Formula & Symmetry & Case & Functional & Remark & Result & experiment \\
\hline
Ba3SrHf2S8 & C2, no. 5 & - & DFT-HSE06 & - & calculated band gap 3.90 eV & - \\
AgAsSe2 & R3m, no. 160 & - & DFT-HSE06 & - & mean atomic volume 21.7 Å³/atom & AgAsSe2 (R-3m): volume = 22.54 Å³/atom (diffraction) \\
KRhF6 & R-3, no. 148 & - & DFT-HSE06 & without LO-TO splitting & highest optical phonon frequency at Γ 657 1/cm & - \\
Zr2Rh2BiSb & P-4m2, no. 115 & - & DFT-r2SCAN & doubtful & one-third of the trace of the high-frequency dielectric tensor 16.11; long-wavelength refractive index n∞ averaged over polarisation directions 4.013 & - \\
Na2NiO2 & R-3m & on the lattice of Ag2NiO2 & DFT-r2SCAN & without LO-TO splitting & highest optical phonon frequency at Γ 528 1/cm & - \\
Rb2HgGeSe4 & I-42m & - & DFT (LDA) & doubtful & CBM effective mass 0.61 mₑ & - \\
InAl2N3 & P3m1, no. 156 & ε_[0001] = +3%, uniaxial & DFT-r2SCAN & - & average lateral strain -0.545 % & - \\
AgCu2I4 & P-42m, no. 111 & +2.4% biaxial strain parallel to (001) & DFT-r2SCAN & - & mean atomic volume 33.0 Å³/atom & - \\
YPtAl & P-62m & - & PET-OMAD-S (machine-learned potential) & without LO-TO splitting & highest optical phonon frequency at Γ 290 1/cm & - \\
Hf2Pd3Ag & P4mm & +1% uniaxial strain along [001], other dimensions held & DFT-PBEsol & - & density of electronic states g(E) within roughly 0.2 eV on either side of the Fermi level 0.375 states/eV per atom; energy relative to the unstrained structure 1.484 meV atom⁻¹; uniaxial normal stress (compression negative) 2.650 GPa & - \\
SiGe5 & Imm2, no. 44 & - & DFT-r2SCAN & - & ΔEf 0.01 eV per atom & - \\
zircon-type ScVO4 & I41/amd & - & SCAN+rVV10 & - & calculated band gap 2.99 eV & optical gap = 3.49 eV (77 K, lowest band of the luminescence excitation spectrum) \\
Ge5Si7 & P3m1, no. 156 & - & DFT-PBEsol & without LO-TO splitting & highest optical phonon frequency at Γ 482 1/cm & - \\
TiNb2 & Fd-3m, no. 227 & using the TiW2 cell parameters & DFT-HSE06 & - & density of electronic states g(E) within roughly 0.2 eV on either side of the Fermi level 1.483 states/eV per atom & - \\
SrEuIr4Ge4 & Cmmm, no. 65 & - & r2SCAN+SOC & - & magnetic moment 0.69 Bohr magnetons per atom & - \\
NaLi7O4 & Imm2, no. 44 & - & HISS & - & calculated band gap 5.52 eV & - \\
Pb4MgS5 & R-3m, no. 166 & at 0.5 GPa & HISS & - & mean atomic volume 24.3 Å³/atom & - \\
BiSbAs2 & R3m, no. 160 & - & rVV10 & - & calculated band gap 0.00 eV & - \\
RhAl3 & Pm-3m, no. 221 & - & PET-OMat-S (machine-learned potential) & - & lowest zone-center optical phonon frequency (negative if imaginary) 123.7 1/cm & - \\
BaCaZnBi2 & Cmc21, no. 36 & - & DFT-r2SCAN & without LO-TO splitting & highest optical phonon frequency at Γ 214 1/cm & - \\
In2Al3P5 & I-4m2, no. 119 & - & DFT-r2SCAN & - & lowest zone-center optical phonon frequency (negative if imaginary) 62.10 1/cm; isotropic average of the lattice thermal conductivity tensor at 300 K 31.16 W/m-K; lattice thermal conductivity perpendicular to the c axis at 300 K 37.87 W/m-K; Tr(κL)/3 at 300 K with zero isotopic mass variance 31.22 W/m-K & - \\
Ca2VO3 & Immm, no. 71 & ε_[010] = -0.8%, uniaxial & PET-OMat-S (machine-learned potential) & - & mean atomic volume 12.8 Å³/atom & - \\
ZnTaVO6 & P1, no. 1 & +3% biaxial strain parallel to (001) & HSE12 & - & calculated band gap 4.52 eV & - \\
Ca2ScBiO6 & R-3, no. 148 & - & DFT-PBEsol & - & bulk modulus 125 GPa & - \\
Zn3CoN & P4/mmm, no. 123 & - & SevenNet-0 (machine-learned potential) & - & elastic stiffness constant C44 15.83 GPa; Voigt-Reuss-Hill Poisson ratio ν_VRH 0.419; isotropic aggregate VP 4.535 km s⁻¹; isotropic aggregate VS 1.695 km s⁻¹; Debye temperature (elastic) 247.8 K & - \\
MgHgTe2 & C2/m, no. 12 & - & WC & doubtful: it includes the strain energy of another functional's geometry & ΔEf -0.40 eV per atom & - \\
Hf2C & P-3m1, no. 164 & - & DFT (LDA) & - & calculated band gap 0.00 eV & - \\
SrTaN2 & R-3m, no. 166 & using the CaTaN2 cell parameters & AM05 & - & calculated band gap 0.00 eV & - \\
CdThF6 & Fm-3m, no. 225 & - & DFT-PBEsol & - & calculated band gap 5.50 eV & - \\
ZrNi2Si2 & I4/mmm, no. 139 & -0.75% biaxial strain parallel to (110) & DFT-HSE06 & without LO-TO splitting & highest optical phonon frequency at Γ 496 1/cm & - \\
BeCd4Te5 & I-4, no. 82 & - & DFT-PBEsol & - & directional harmonic mean hole mass ⟨1/mh*⟩⁻¹ 0.198 mₑ & - \\
Hg2SnSiAs4 & I-42m, no. 121 & - & DFT-HSE06 & - & bulk modulus 62 GPa & - \\